Calculated properties

Within DFT (LDA), tetragonal SeTl is found to have an arithmetic mean of the Voigt and Reuss shear moduli of 17.20 GPa, a Young's modulus (Voigt–Reuss–Hill average) of 44.30 GPa, a C11 of 51.25 GPa, a C12 of 18.19 GPa, a C13 of 25.62 GPa and a C33 of 83.08 GPa.
Measurements on unstrained BN (hexagonal, AA' stacking, P63/mmc) find a highest zone-centre phonon of 1367 cm⁻¹ (infrared spectroscopy). Within rev-vdW-DF2, hexagonal BN (space group P-6m2, hexagonal) (-0.8% (0001) biaxial strain) (remark: without LO-TO splitting) is found to have a highest Γ-point phonon frequency of 1389 1/cm.
trigonal SSeSn (space group P3m1, trigonal) (P3m1 ordered phase, 20% dissimilar pairs) was studied in PET-OMat-S+D3(BJ) (machine-learned potential), where its total energy with respect to the P3m1 configuration with 40% unlike-atom pairs equals -0.206 meV atom⁻¹.
monoclinic O₇ScSi₂Y (space group C2, monoclinic) (applied [010]–[100] shear of +5.4%) was studied in DFT-HSE06, where its theoretical energy gap equals 6.8 eV.
anhydrite II (CaO₄S) was studied in mBJ, where its theoretical lowest direct band-gap energy E_dir equals 8.334 eV.
tetragonal intermetallic Fe₂CoPt₅ (space group P4/mmm, tetragonal) was studied in PET-OMat-S (machine-learned potential), where its lowest zone-center optical phonon frequency (negative if imaginary) equals 69.53 1/cm.
tetragonal lanthanum scandium gallium oxide (La₂ScGaO₆) (space group P4/mmm, tetragonal) was studied in DFT-PBEsol, where its theoretical lowest direct band-gap energy E_dir equals 2.811 eV.
Within DFT-r2SCAN, stannite Cu2HgSiTe4 (space group I-42m) (-3.6% biaxial strain in the (001) plane) is found to have a strain energy of 15.94 meV atom⁻¹ and a ⟨σ_∥⟩ (tension positive) of -2.602 GPa.
rhombohedral silver aluminum oxide (AgAlO₂) (space group R3m, rhombohedral) was studied in DFT-PBE, where its theoretical lowest direct band-gap energy E_dir equals 1.599 eV.
cubic AsNiSi (space group F-43m, cubic) was studied in DFT-PBE, where its average volume per atom equals 15 Å^3/atom.
Within r2SCAN+D3(BJ), monoclinic CN₂Zr₃ (space group C2/m, monoclinic) (applied [001]–[010] shear of +5.4%) is found to have a theoretical energy gap of 0.0 eV.
monoclinic intermetallic Nb₄Co₇Cu (space group P2/m, monoclinic) was studied in SevenNet-0 (machine-learned potential), where its average volume per atom equals 13 Å^3/atom.
Within GFN1-xTB (tight binding), monoclinic ordered Sn₀.₅Ge₀.₅Si₂N₄ (space group Pm, monoclinic) is found to have an average volume per atom of 12 Å^3/atom.
Within DFT-PBE, TiW (space group Cmmm) (-3% biaxial strain in the (001) plane) (remark: without LO-TO splitting) is found to have a highest Γ-point phonon frequency of 243 1/cm.
β-Cu2P2O7 (space group C2/m) was studied in LDA+U, where its theoretical energy gap equals 0.5 eV.
orthorhombic C₃GeSi₄ (space group Amm2, orthorhombic) was studied in PET-MAD-S 1.6 (machine-learned potential), where its formation energy per atom equals 0.2 eV atom⁻¹.
Within rev-vdW-DF2, Ta5W2C7 (space group R-3m) (at 10 GPa) is found to have a theoretical energy gap of 0.0 eV.
Within GLLB-SC, orthorhombic cadmium zinc fluoride (Cd₂ZnF₆) (space group Immm, orthorhombic) is found to have an electron band mass of 0.47 mₑ.
Within DFT-PBEsol, hexagonal ordered W₀.₅Mo₀.₅N (space group P-6m2, hexagonal) is found to have an average volume per atom of 10 Å^3/atom.
cubic intermetallic W₆PtAl (space group Pm-3, cubic) was studied in LDA+SOC, where its mean density of states in a window of roughly ±0.2 eV centred on E_F equals 0.525 states/eV per atom.
Within PW91, hexagonal ordered K₀.₅Li₀.₅Te (space group P6₃/mmc, hexagonal) (external pressure of 6 GPa) is found to have an average volume per atom of 29 Å^3/atom.
A 2D sheet of GeI₂ was studied in DFT-PBE, where its lowest zone-center optical phonon frequency (negative if imaginary) equals 54.46 1/cm.
Within DFT-PBE, a 2D sheet of Hf₃S₆Se₂Ta (biaxial in-plane strain ε = +1.5%) is found to have a mean density of states in a window of roughly ±0.2 eV centred on E_F of 0.333 states/eV per atom, a strain energy of 5.102 meV atom⁻¹ and a mean in-plane 2D stress (positive = tensile) of 1.375 N/m.
Within DFT-r2SCAN, ilmenite-type O₃SiZn (space group R-3, rhombohedral) is found to have a theoretical energy gap of 4.7 eV.
Sc4In2SbAs (space group P4/mmm) was studied in DFT-PBEsol, where its average volume per atom equals 21 Å^3/atom.
orthorhombic O₁₀SbTa₃ (space group Pmm2, orthorhombic) (uniaxial [001] strain of +1.2%) was studied in DFT-PBEsol, where its electron band mass equals 0.62 mₑ.
Within DFT-PBE, tetragonal intermetallic MnFe₂Ni₂ (space group P4/mmm, tetragonal) (uniaxial [001] strain of -0.75%) (remark: doubtful) is found to have a magnetization M of 1.2 μB/atom.
A 2D sheet of BiSbSnTe₄ was studied in HSE06@PBE, where its theoretical energy gap equals 0.8 eV.
monoclinic Al₅B₃N₈ (space group Pm, monoclinic) was studied in DFT-PBEsol, where its static ε_r equals 12.
PbSc2HfO6 (space group P4/mmm) was studied in DFT-PBEsol, where its formation energy per atom equals -2.6 eV atom⁻¹.
In experiments on NiO (Fm-3m), the ordered moment is 1.81 μB (for Ni, neutron diffraction). zincblende NiO (space group F-43m, cubic) was studied in DFT-PBE, where its mean density of states in a window of roughly ±0.2 eV centred on E_F equals 0.901 states/eV per atom, its mean carrier speed at the Fermi energy equals 2.458 10⁵ m/s, its spin polarisation of the electronic states near the Fermi level equals -51.05 % and its highest spin moment of any atom equals 1.436 Bohr magnetons.
tetragonal intermetallic CoAl₃ (space group P4/mmm, tetragonal) was studied in PET-OMat-S (machine-learned potential), where its lowest zone-center optical phonon frequency (negative if imaginary) equals 70.30 1/cm.